Within MS2, monoclinic barium gallium selenide (BaGa4Se7) (Pc) is found to have a V/N of 26.8 Å^3/atom. Measurements on it find a volume of 26.01 Å³/atom (93 K, diffraction).

zinc-blende GaP (F-43m) was studied in rev-vdW-DF2 (remark: without LO-TO splitting), where its highest Γ-point phonon frequency equals 349 cm^-1. In the lab, it shows a highest zone-centre phonon of 367 cm⁻¹ (zinc blende, Raman spectroscopy).

orthorhombic I3KO13V2 (Ima2) was studied in r2SCAN, where its V/N equals 15.1 Å^3/atom. Experimentally, I3KO13V2 (Ima2) has a volume of 15.30 Å³/atom (293 K, diffraction).

cubic ruthenium vanadium silicide (Ru2VSi) (Fm-3m) was studied in HSE06+D3, where its theoretical E_gap equals 0.00 eV.

calcite-type CO3Zn was studied in LDA, Reuss's bound, as under hydrostatic pressure, where its bulk modulus K equals 144 GPa. In experiments on CO3Zn (R-3c), the bulk modulus is 124 GPa (compression equation of state).

Within optB86b-vdW, trigonal strontium manganese arsenide (SrMn2As2) (P-3m1) is found to have a V/N of 21.8 Å^3/atom.

antimonselite (Sb2Se3) was studied in BEEF-vdW, where its theoretical minimum vertical gap between the valence and conduction bands equals 0.96 eV. Experimentally, it has a smallest direct gap of 1.17 eV (orthorhombic, 298 K).

Within LDA, Li2ZnGe (F-43m) is found to have a V/N of 13.3 Å^3/atom. In the lab, Li2ZnGe (F-43m) shows a volume of 14.28 Å³/atom (diffraction).

Within r²SCAN+D4, AlB2-type B2V (P6/mmm) is found to have an isotropic modulus of rigidity of 265 GPa, an E (polycrystalline average) of 615 GPa, a ν_iso of 0.161, an elastic stiffness constant C11 of 736 GPa, an elastic stiffness constant C12 of 124 GPa and an elastic stiffness constant C13 of 126 GPa. In experiments on it, the Young's modulus is 510 GPa.

trirutile NiO6Ta2 was studied in HSEsol, where its Ni spin moment equals 1.71 μ_B. In the lab, NiO6Ta2 (P42/mnm) shows an ordered moment of 1.93 μB (tri-rutile, for Ni, 2 K, neutron powder diffraction).

In2Te3 (Imm2) was studied in BEEF-vdW, where its theoretical E_gap equals 0.08 eV. Experimentally, In2Te3 (F-43m) has a band gap of 1.2 eV.

L12 Rh3Zr (Pm-3m) was studied in RPBE, where its formation enthalpy equals -0.68 eV atom⁻¹.

Within vdW-DF2, rhombohedral CsO8Te3Y (R-3) is found to have a unit cell dimension a of 7.584 Å and a c lattice constant of 29.952 Å. In experiments on it, a = 7.377, c = 28.933 Å (298 K, diffraction).

tetragonal EuGeLi2S4 (I-42m) was studied in PBE0, where its theoretical E_gap equals 2.93 eV. In the lab, it shows a band gap of 2.54 eV (tetragonal).

monoclinic ClKO3 (P21/m) was studied in PBEsol, where its formation enthalpy equals -0.83 eV atom⁻¹. As measured, ClKO3 (P21/m) has a formation enthalpy of -93.5 kcal/mol, or -0.8109 eV/atom (monoclinic, 298 K).

spinel Fe2MnO4 (Fd-3m) was studied in r²SCAN+D3 (remark: D3 may have made this false), where its Mn spin moment equals 3.66 μ_B and its Fe spin moment equals 3.86 μ_B. In experiments on Fe2MnO4 (Fd-3m), the ordered moment is 4.6 μB (spinel, powder, for Mn, 4.2 K, mean over tetrahedral A site, about 81% Mn, rest Fe, neutron diffraction) and the ordered moment is 3.78 μB (spinel, for Fe, 300 K, octahedral B site, neutron diffraction).